Computed values

At the DFT (r2SCAN) level, MnCo2PdNi4 in Pmmm shows a density of states within about 0.2 eV of the Fermi level of 0.947 states/eV per atom, a spin polarisation near the Fermi level of -71.63 % and a largest spin moment on one atom of 3.467 μB.
According to DFT (PBEsol), Cu3AlCo3 in Imm2 has an energy of formation of 0.04 eV/atom.
At the GW (G0W0 from HSE06) level, ZrSeTe in I212121 (+1% uniaxial strain along [010]) shows a calculated smallest direct gap of 2.691 eV and a median energy of the optical transitions of 5.076 eV.
According to RPA@r2SCAN, CsPH in C2/m has an energy of formation of -0.40 eV/atom.
According to AM05, Na2InH5 in P4/mmm has a mean electron mass of 0.38 m_e.
According to DFT (PBEsol), CoFeVGe in P4mm has a lowest optical phonon at the zone centre (negative if imaginary) of 153.8 cm⁻¹.
At the MACE-MPA-0 (machine-learned potential) level, PbInTi4N2 in P-6m2 (-3.6% biaxial strain parallel to (0001)) shows a volume of 14.2 Å³/atom.
According to DFT (r2SCAN), Zn3Pt2Ce in P6/mmm has a density of states within about 0.2 eV of the Fermi level of 1.263 states/eV per atom, a spin polarisation near the Fermi level of 61.73 % and a largest spin moment on one atom of 0.646 μB.
When CoO (NaCl type) is measured, the ordered moment is 3.8 μB (for Co, low temperature, type 2 structure, moment 11.5 deg from [001], neutron diffraction). According to r2SCAN+SOC, CoO in F-43m (two-up, two-down spin sequence) has a largest spin moment on one atom of 2.379 μB and a largest orbital moment on one atom, in size of 0.079 μB.
According to hybrid DFT (HSE06), TlBiSeTe in P-6m2 has an energy of formation of -0.40 eV/atom.
According to rVV10, W4Se6TeS in P1 has a calculated band gap of 0.00 eV.
In experiments on Pt3Fe (Pm-3m), the ordered moment is 3.3 μB (Cu3Au type, for Fe, 0 K, saturation moment). According to DFT (r2SCAN), L12 Pt3Fe in Pm-3m (remark: not the ground state) has a density of states within about 0.2 eV of the Fermi level of 0.753 states/eV per atom, a mean Fermi velocity of 4.193 10⁵ m/s, a spin polarisation near the Fermi level of -26.23 % and a largest spin moment on one atom of 3.512 μB.
At the DFT (PBEsol) level, CuS in P21/c (at the lattice parameters of AuS) shows a calculated band gap of 0.00 eV.
According to PET-OMat-S (machine-learned potential), Cu4AgPt2Ru in R-3m (+1.5% biaxial strain parallel to (11-20)) has an energy relative to the unstrained cell of 5.206 meV/atom and a mean in-plane stress, positive in tension of 3.892 GPa.
At the rev-vdW-DF2 level, HfTiVTe6 in P3m1 (-0.8% biaxial strain in the (0001) plane) shows a density of states within about 0.2 eV of the Fermi level of 0.568 states/eV per atom, a spin polarisation near the Fermi level of 35.73 %, a largest spin moment on one atom of 1.303 μB, an energy relative to the unstrained cell of 0.944 meV/atom and a mean in-plane stress, positive in tension of -0.738 GPa.
According to DFT (PBEsol), Eu2InBi5 in I4/mmm (remark: not the ground state) has a lowest optical phonon at the zone centre (negative if imaginary) of 38.28 cm⁻¹.
Experiment gives unstrained ZrS3 (P21/m) a hole mass of 0.87 m_e (along b, nano-ARPES). At the DFT (LDA) level, ZrS3 in Cmcm (+1.5% axial strain along [001] at fixed cross-section) shows a hole mass (harmonic mean over directions) of 2.428 m_e.
According to optPBE-vdW, Pt3Co2Fe in Cm has a net moment of 1.20 μB/atom.
At the DFT (r2SCAN) level, GaIr4La2Ge3 in P-4m2 shows a density of 11.85 g/cm³, a mean distance to the nearest neighbour of 2.642 Å, a lattice constant a of 4.263 Å, a lattice constant c of 10.29 Å and a mean distance from the Ge site to its first shell of neighbours of 2.507 Å.
According to DFT (r2SCAN), TaNb2Mo3 in I4/mmm (I4/mmm order with 67% unlike pairs) has a density of states within about 0.4 eV of the Fermi level of 0.698 states/eV per atom and an energy relative to the P4/mmm order of 0.640 meV/atom.
According to DFT (r2SCAN), BiAgSr2 in Fm-3m has a volume of 32.3 Å³/atom.
At the OFR2 level, ZrTaHf6 in Amm2 shows a volume of 21.3 Å³/atom.
According to HSE06+BSE, K2NiF4-type Ca2GeO4 in I4/mmm has a reflectance at 589 nm of 10.38 % and a refractive index at 589 nm of 1.951.
At the r2SCAN+rVV10 level, RuMoS4Cl in P4/nmm shows a volume of 23.0 Å³/atom.